Calculated properties

| crystal | space group | system | theory | remark | result | experimental value |
|---|---|---|---|---|---|---|
| ordered Sr₁.₅Ca₀.₅Zn | - | slab model of the (110) surface, about 8 Å thick, with Y for the outermost Ca | DFT (PBEsol) | - | density of states within about 0.2 eV of the Fermi level 0.996 states/eV per atom | - |
| Mg2Cd3S3Se2 | R3m | (11-20) surface, 6.2 Å film | DFT (PBEsol) | - | surface energy 0.5 J/m2 | - |
| Sc₃In₂Al₃N₈ | R3m | - | SevenNet-0 (machine-learned potential) | - | shear modulus (Hill average) 85.13 GPa; Young's modulus (Hill average) 225.4 GPa; elastic constant C11 337.9 GPa; elastic constant C12 194.2 GPa; elastic constant C13 115.3 GPa; elastic constant C33 391.4 GPa | - |
| zirconium disulfide (100) | P2₁/m | 19.2 Å film | HISS | - | electron affinity 4.6 eV | - |
| ordered TiIn₀.₈Al₀.₂ | P4/mmm | - | r²SCAN+rVV10 | - | computed band gap 0.0 eV | - |
| zinc germanate | R-3 | Sb-for-Ge substitution (Sb_Ge), 1 in 6 | r2SCAN meta-GGA | doubtful | substitution energy 2.9 eV | - |
| Cu₂MnSiS₄ | I-42m | - | BEEF-vdW | - | hole mass (harmonic mean over directions) 0.603 m_e; largest spin moment on one atom 4.248 μB | Cu2MnSiS4 (Pmn21): ordered moment = 4.1 μB (for Mn, give or take 0.1, at 2 K, by neutron diffraction, on a powder) |
| La₈SiSb₅Bi₂ | Fmmm | middle pair | r2SCAN meta-GGA | - | density of states within about 0.4 eV of the Fermi level 0.418 states/eV per atom; interaction energy of the pair (negative for attraction) 0.027 eV | - |